Calculated properties

Formula & Symmetry & System & Functional & Remark & Result & measured \\
\hline
Sr2CrReO6 & Fm-3m & - & PBEsol & doubtful & a-axis lattice constant 7.713 angstrom; D$_{calc}$ 7.374 g/cm3; avg. NN distance r$_{NN}$ 2.080 angstrom & a = 7.815 Å (powder, X-ray diffraction) \\
tetragonal CNa$_{4}$S$_{2}$Zn$_{2}$ & P4/mmm & - & PET-OMat-S (machine-learned potential) & - & mean atomic volume 19 Å³ per atom & - \\
B2 nickel monoaluminide & Pm$\bar{3}$m & +1.5% equibiaxial strain in (001), other strain components zero & EAM (force field) & - & min. optical phonon freq. at Γ (imag. as negative) 305.8 cm^-1 & - \\
O3-NaRhO2 & R-3m & +1.5% biaxial strain in the (0001) plane & PBEsol & - & effective mass of electrons 0.89 m_0 & - \\
orthorhombic CN$_{2}$Nb$_{2}$Ta & Immm & ε$_{biax}$ = -1.5% in the (001) plane & PBE & - & mean atomic volume 11 Å³ per atom & - \\
orthorhombic S$_{8}$TiVW$_{2}$ & Pmm2 & - & vdW-DF-cx & - & mean atomic volume 18 Å³ per atom & - \\
A15 Mo3Ga & Pm-3n & - & LAK & - & N(E) within ~0.2 eV of E$_{F}$ 0.427 states/eV per atom & - \\
hexagonal CdMn$_{2}$Sb & P$\bar{6}$m2 & - & PBE & - & mean atomic volume 21 Å³ per atom & - \\
La4N2Se3 & Pnnm & - & r2SCAN+D3(BJ)-ATM & - & mean atomic volume 26 Å³ per atom & - \\
trigonal Ag$_{7}$In$_{3}$ & P3m1 & ε$_{biax}$ = -1.5% in the (0001) plane & LDA & - & computed electronic band gap 0.0 eV & - \\
tetragonal Co$_{2}$Ni$_{2}$Pt$_{3}$Ru & P4mm & - & MACE-MPA-0 (machine-learned potential) & - & mean atomic volume 13 Å³ per atom & - \\
monoclinic BCdNaO$_{3}$ & C2/c & - & SevenNet-l3i5+D3(BJ) (machine-learned potential) & - & min. optical phonon freq. at Γ (imag. as negative) -119.0 cm^-1 & - \\
delafossite AgLuO$_{2}$ & - & - & r2SCAN & doubtful & harmonic average of the effective mass of holes over crystal directions 0.779 m_0 & - \\
HfO2 & Pca21 & - & HSE06@PBE & - & computed electronic band gap 6.2 eV & HfO2 (phase not stated): band gap 5.68 eV \\
trigonal CrN$_{2}$Nb & P3m1 & - & PBEsol & - & magnetic moment per atom 0.4 μB/atom & - \\
24R-silicon carbide & R3m & ε = +1.5% along [0001], all other strain components zero & PET-MAD-S 1.6 (machine-learned potential) & - & total energy per atom referenced to zero strain 3.447 meV atom⁻¹; σ (uniaxial, tension positive) 7.186 GPa & - \\
tetragonal NiO$_{4}$Sb$_{2}$ & P4$_{2}$/mbc & - & PBE & not the ground state & maximum site-projected spin moment 1.570 μB & - \\
tetragonal AlCu & P4/mmm & +2% equibiaxial strain in (110), other strain components zero & PBEsol & - & min. optical phonon freq. at Γ (imag. as negative) 210.4 cm^-1 & - \\
orthorhombic BiO$_{6}$Pb$_{2}$Ta & Pmm2 & - & PBE & - & effective mass of electrons 0.58 m_0 & - \\
monoclinic As$_{2}$In$_{3}$P$_{4}$Sb$_{3}$ & Cm & - & PET-OMAD-S (machine-learned potential) & - & formation enthalpy 0.1 eV atom⁻¹ & - \\
NbS$_{4}$V & - & nanosheet & r2SCAN & doubtful: it includes the strain energy of another functional's geometry & formation enthalpy -1.1 eV atom⁻¹ & - \\
monoclinic Co$_{2}$FeNi$_{3}$ & P2/m & - & LDA & - & a-axis lattice constant 4.252 angstrom; b 2.409 angstrom; c-axis lattice parameter 5.953 angstrom; D$_{calc}$ 9.531 g/cm3; avg. NN distance r$_{NN}$ 2.401 angstrom; conventional-cell β 91.63 degrees & - \\
B2 CoFe & - & - & PBE & - & magnetic moment per atom 2.2 μB/atom & saturation moment per atom 2.4 μB (nearly complete atomic order) \\
tetragonal ordered AlP$_{0.8}$As$_{0.2}$ & I$\bar{4}$m2 & - & PBE & - & mean atomic volume 21 Å³ per atom & - \\
cubic perovskite barium titanate & - & ε$_{biax}$ = -2.4% in the (001) plane & PBE0 & - & computed E$_{g}$ (direct) 4.058 eV & unstrained BaTiO3 (Pm-3m): band gap 3.41 eV (thermal gap from high-temperature equilibrium conductivity (above 600 C), conductivity minimum vs PO2) \\
orthorhombic PRb$_{6}$SbTe$_{8}$ & Amm2 & - & PET-OMat-S (machine-learned potential) & - & min. optical phonon freq. at Γ (imag. as negative) 11.43 cm^-1 & - \\
trigonal Pd$_{2}$Se$_{2}$SnTe$_{4}$ & P3m1 & - & MACE-MPA-0 (machine-learned potential) & doubtful: it includes the strain energy of another functional's geometry & formation enthalpy -0.2 eV atom⁻¹ & - \\
tetragonal Al$_{2}$Ga$_{5}$InN$_{8}$ & I$\bar{4}$m2 & - & GFN1-xTB (tight binding) & - & mean atomic volume 13 Å³ per atom & - \\
Ti4CN3 & P-3m1 & - & PBEsol & - & D$_{calc}$ 5.301 g/cm3; avg. NN distance r$_{NN}$ 2.103 angstrom; a-axis lattice constant 2.964 angstrom; c-axis lattice parameter 10.11 angstrom; mean bond length between the Ti site and its 6 nearest neighbours 2.128 angstrom & - \\
orthorhombic osmium diantimonide (OsSb$_{2}$) & Pnnm & - & r2SCAN & - & effective mass of electrons 0.67 m_0 & - \\
orthorhombic BGaN$_{2}$ & Pmm2 & at 1.5 GPa & PBE0@PBE & - & computed electronic band gap 4.5 eV & - \\
HfSnS4 & - & sheet, +1.5% uniaxial strain along a shortest lattice vector & LDA & - & total energy per atom referenced to zero strain 1.849 meV atom⁻¹; in-plane uniaxial stress (+ tensile, − compressive) 1.115 N/m & - \\